DFT results

Ba2GaTe4 in P21/m by GAM -> density of states within about 0.4 eV of the Fermi energy 0.098 states/eV per atom
Co3Ni3Ge2Si2 in Cm by r2SCAN meta-GGA -> calculated E_gap 0.00 eV
Sc5SiTe4 in I4/m, biaxially strained by +3% in the (001) plane by DFT-LDA -> density of states within about 0.2 eV of the Fermi energy 0.646 states/eV per atom
YLuCl2Br4 in C2, biaxially strained by +0.75% in the (001) plane by r²SCANh -> calculated direct band gap 5.412 eV
tetragonal SrMoO4, at a pressure of 16 GPa by HSE06 hybrid DFT -> V/N 12.6 Å3/atom; vs experiment: SrMoO4 (I41/a) at ambient pressure: volume = 14.55 Å³/atom (diffraction)
Mn3Ru4Zn in R-3m by r2SCAN meta-GGA (remark: doubtful) -> net magnetic moment μ 1.04 μB/atom
TaIr3O8 in R-3 by GGA-PBEsol -> V/N 9.9 Å3/atom
CuZrF6 in P-1 by r2SCAN meta-GGA -> density ρ 3.990 g/cm³, mean NN distance 1.951 Å, cell parameter a 5.164 Å, b lattice parameter 5.209 Å, unit cell dimension c 5.513 Å, average of the 6 shortest interatomic distances from the Zr site 2.021 Å
Ti10PdPt in C2/m by PET-OMAD-S (machine-learned potential) -> G_VRH 23.67 GPa, aggregate Young's modulus Y (VRH) 66.55 GPa, Poisson's ratio from the Hill-averaged bulk and shear moduli 0.406, aggregate compressional wave velocity VP 4.697 km s⁻¹, vt (polycrystal) 1.869 km s⁻¹, elastic Debye temperature θD 250.5 K
FePd3Ni4 in Immm by PET-OMat-S (machine-learned potential) -> lowest optical phonon frequency at Γ (imaginary shown as negative) 108.6 1/cm
Pt2Re2Se5Te3 in P3m1 by r²SCAN+rVV10 (remark: doubtful: it includes the strain energy of another functional's geometry) -> formation energy per atom 0.02 eV per atom
Pt4NiAg in P4/mmm, ferromagnetically ordered by AM05 -> net magnetic moment μ 0.24 μB/atom
Na3PSe4 in Pmn21 by r2SCAN meta-GGA -> V/N 29.8 Å3/atom
Nb2VPt in P42/mmc, ferromagnetic (001) sheets with alternating magnetization by HSEsol -> net magnetic moment μ 0.00 μB/atom
CoGe in F-43m by PET-OMat-S (machine-learned potential) -> formation energy per atom 0.48 eV per atom
NpAl3 in Pm-3m, +1.5% axial strain in the [110] direction by LDA+SOC (remark: not the ground state) -> net magnetic moment μ 0.80 μB/atom